{"formula": "hexagonal molybdenum ditelluride", "case": "ε_biax = -3% in the (0001) plane, all other strains zero", "xc": "HSE", "theoretical smallest direct gap [eV]": 1.546, "measured": "unstrained MoTe2 (P63/mmc): smallest direct gap 1.03 eV (room-temperature photoluminescence)"}
{"formula": "r-boron nitride", "sg": "#160", "xc": "LDA", "theoretical smallest direct gap [eV]": 4.591, "measured": "BN (hexagonal layered, P63/mmc): smallest direct gap 6.36 eV (film, 300 K, photocurrent excitation spectroscopy)"}
{"formula": "AuGaSe2", "sg": "R-3m", "xc": "TASK", "theoretical smallest direct gap [eV]": 1.184}
{"formula": "defect chalcopyrite zinc aluminum telluride", "case": "using the CdAl₂Te₄ cell parameters", "xc": "GGA-PBEsol", "theoretical smallest direct gap [eV]": 1.503}
{"formula": "Hf₂N₂Se", "sg": "#71", "xc": "LDA", "theoretical smallest direct gap [eV]": 1.779}
{"formula": "Ga2AlN3", "sg": "P3m1", "case": "at 10 GPa", "xc": "QSGW", "theoretical smallest direct gap [eV]": 4.912, "measured": "Ga2AlN3 (alloy, P63mc): band gap 4.09 eV (film, photoluminescence peak)"}
{"formula": "VLuN₂", "sg": "#194", "xc": "r²SCAN", "remark": "doubtful: the gap is so narrow that the bands may be crossed or inverted", "theoretical smallest direct gap [eV]": 0.280}
{"formula": "CdBeO₂", "sg": "#122", "case": "at p = 6 GPa", "xc": "GW (G0W0@r²SCAN)", "theoretical smallest direct gap [eV]": 3.319}
{"formula": "GeSi₅C₆", "sg": "#115", "case": "using the SnSi₅C₆ cell parameters", "xc": "HSE", "theoretical smallest direct gap [eV]": 2.293}
{"formula": "ZnCdMg₂Se₄", "sg": "#115", "case": "biaxially strained by +1% in the (110) plane", "xc": "HSE", "theoretical smallest direct gap [eV]": 2.601}
{"formula": "MgZn2Te3", "sg": "Pmn21", "xc": "DD-PBE0", "theoretical smallest direct gap [eV]": 2.418}
{"formula": "Al₃InPAs₃", "sg": "#25", "case": "at p = 2 GPa", "xc": "HSE12s", "theoretical smallest direct gap [eV]": 1.950}
{"formula": "AgSr₂As", "sg": "#166", "case": "using the Sr₂AgP cell parameters", "xc": "WC", "theoretical smallest direct gap [eV]": 0.378}
{"formula": "Y2InSbTe6", "sg": "Cm", "xc": "HSE06+D3(BJ)", "theoretical smallest direct gap [eV]": 1.282, "hole mass (harmonic mean over directions) [m_e]": 0.362}
{"formula": "SrCa2S3", "sg": "P-3m1", "xc": "HSE", "theoretical smallest direct gap [eV]": 4.161}
{"formula": "Sc2In2YN5", "sg": "R3m", "xc": "MN12-SX", "theoretical smallest direct gap [eV]": 2.718}